{"compound": "Ra2LaPaO6", "space_group": "Fm-3m", "method": "hybrid DFT (HSE06)", "calculated direct band gap [eV]": 4.90, "density ρ [g/cc]": 8.16}
{"compound": "calcium sulfate", "space_group": "No. 82", "method": "hybrid DFT (HSE06)", "calculated direct band gap [eV]": 6.61, "density ρ [g/cc]": 1.54, "E_compound − E_competing phases [meV/atom]": 111, "experiment": "CaSO4 (anhydrite, Cmcm): density = 2.963 g/cm³ (calculated from X-ray cell)"}
{"compound": "zirconium triselenide", "space_group": "No. 11", "method": "r2SCAN+rVV10", "calculated direct band gap [eV]": 0.90}
{"compound": "Cs2Ac(N3)Te2", "space_group": "P-3m1", "method": "hybrid DFT (HSE06)", "calculated direct band gap [eV]": 3.11}
{"compound": "hexagonal perovskite cesium magnesium chloride", "method": "DFT-PBE", "calculated direct band gap [eV]": 5.10, "experiment": "band gap = 8.5 eV"}
{"compound": "CsVOF3", "space_group": "No. 99", "method": "r2SCAN+rVV10", "calculated direct band gap [eV]": 2.12}
{"compound": "NaLaS4", "space_group": "No. 125", "method": "r2SCANh", "calculated direct band gap [eV]": 2.66, "density ρ [g/cc]": 3.55}
{"compound": "Li4GeV2SiO10", "space_group": "No. 115", "method": "r2SCAN+U", "calculated direct band gap [eV]": 2.24}
{"compound": "AlSeCl7", "space_group": "R3m", "method": "r2SCAN+D4", "calculated direct band gap [eV]": 2.93}
{"compound": "Ba5As2Te2", "space_group": "No. 12", "method": "hybrid DFT (HSE06)", "calculated direct band gap [eV]": 1.61}
{"compound": "Rb4SnSeCl4", "space_group": "No. 12", "method": "hybrid DFT (HSE06)", "calculated direct band gap [eV]": 2.53}
{"compound": "beta-zinc pyrovanadate", "space_group": "No. 12", "method": "hybrid DFT (HSE06)", "calculated direct band gap [eV]": 3.81}
{"compound": "Si4Sb", "space_group": "R-3m", "method": "r2SCAN+rVV10", "calculated direct band gap [eV]": 1.29}
{"compound": "Cs2CeI6", "space_group": "No. 128", "method": "DFT-PBE", "calculated direct band gap [eV]": 0.85}
{"compound": "monoclinic thallium gallium disulfide", "space_group": "No. 15", "method": "HSEsol", "calculated direct band gap [eV]": 2.30, "calculated fundamental gap including spin–orbit effects [eV]": 1.97, "density ρ [g/cc]": 5.73, "E_compound − E_competing phases [meV/atom]": -38, "experiment": "smallest direct gap = 2.62 eV (monoclinic, single crystal, low temperature, exciton peak plus estimated exciton binding energy, exciton absorption), band gap = 2.55 eV (monoclinic layered, 10 K), density = 5.72 g/cm³ (single crystal, 293 K)"}
{"compound": "Li3Fe5O8", "space_group": "No. 1", "method": "r2SCAN+U", "calculated direct band gap [eV]": 1.45}
{"compound": "Ba3Bi2O6", "space_group": "No. 139", "method": "hybrid DFT (HSE06)", "calculated direct band gap [eV]": 1.67}
{"compound": "stannite Cu2ZnGeS4", "space_group": "I-42m", "method": "hybrid DFT (HSE06)", "calculated direct band gap [eV]": 1.71, "density ρ [g/cc]": 4.32, "experiment": "band gap = 2.25 eV (stannite, 300 K, direct), density = 4.354 g/cm³ (stannite, 300 K, X-ray)"}
{"compound": "OsGe", "space_group": "No. 198", "system": "no spin", "method": "DFT (r2SCAN)", "calculated direct band gap [eV]": 0.48}
{"compound": "CsAcO2", "space_group": "No. 166", "method": "hybrid DFT (HSE06)", "calculated direct band gap [eV]": 3.74}
{"compound": "CsBaF3", "space_group": "No. 62", "method": "hybrid DFT (HSE06)", "calculated direct band gap [eV]": 7.73}
{"compound": "LiLa4AuO8", "space_group": "Cmmm", "method": "hybrid DFT (HSE06)", "calculated direct band gap [eV]": 3.37}
{"compound": "Ga6P7H3", "space_group": "No. 1", "method": "hybrid DFT (HSE06)", "calculated direct band gap [eV]": 1.50}
{"compound": "HfAuAl", "space_group": "No. 216", "method": "r2SCANh", "calculated direct band gap [eV]": 1.38, "density ρ [g/cc]": 10.99}